DFT results

In the lab, Al3 Ga2 N5 (alloy, P63mc) shows a band gap of 5.0 eV (film, 10 K, band-edge photoluminescence peak). HSE06 gives monoclinic Al3 Ga2 N5 (#12) a calculated direct gap Eg,dir of 4.257 eV.
r2SCAN predicts that Pb3GeTe12 (I4/mmm) (remark: doubtful: the cell and its end members may not have kept one structure) has an energy relative to the composition-weighted average of PbTe3 and GeTe3 in their P4/mmm forms of 1.885 meV atom⁻¹.
HSE12 predicts that monoclinic H1 Na2 P1 Zn1(010) surface (#11) (9.9 Å thick layer) (remark: doubtful: it includes the strain energy of another functional's geometry) has a surface energy of 0.54 J m⁻².
optB88-vdW gives a neutral Ru vacancy (Vac_Ru) in cubic Ru1 V3 (#225) (32-site supercell, μ_Ru at the Ru-rich limit) (remark: doubtful: it includes the strain energy of another functional's geometry) an energy of formation of 4.22 eV.
PBEsol predicts that Y7ScO12 (Pm) has an effective mass of electrons of 0.72 m_0.
As measured, Al1 Sb1 (zincblende, F-43m) has a work function of 4.86 eV. HSE06 gives monoclinic Al1 Sb1(010) surface (#8) (8.0 Å thick layer) an E_vac − EF of 4.51 eV.
PET-OMAD-S (machine-learned potential) gives monoclinic Cd2 Hg2 S3 Se5 Zn4 (#6) a volume per atom of 24.0 Å^3/atom.
r2SCAN predicts that a neutral La vacancy (V_La) (site 1 of 3) in monoclinic In1 La3 O3 (#12) (simulation box of 28 atoms) (remark: doubtful) has a density of states within about 0.4 eV of the Fermi energy of 0.358 states/eV per atom.
HSE03 gives a neutral Sb vacancy (next to 1 Ga and 3 In) in In3GaP2Sb2 (Pm) (32-atom cell) a density of states within about 0.4 eV of the Fermi energy of 0.117 states/eV per atom.
PBEsol predicts that Cs2TiF4Cl2 (C2/m) has a lowest zone-center optical phonon frequency (negative if imaginary) of 44.76 cm-1.
r2SCAN predicts that La5YBi2Te4 (C2) has a theoretical density of 6.907 g cm⁻³, a mean nearest-neighbour distance of 3.201 Å, an a of 7.967 Å, a unit-cell edge length b of 13.76 Å, a c of 7.964 Å and a conventional unit cell angle β of 109.5 degrees.
PBEsol predicts that a neutral N vacancy (V_N) (site 1 of 5) in monoclinic Al2 As1 B4 N5 (#8) (simulation box of 24 atoms) has a density of states within about 0.4 eV of the Fermi energy of 0.090 states/eV per atom.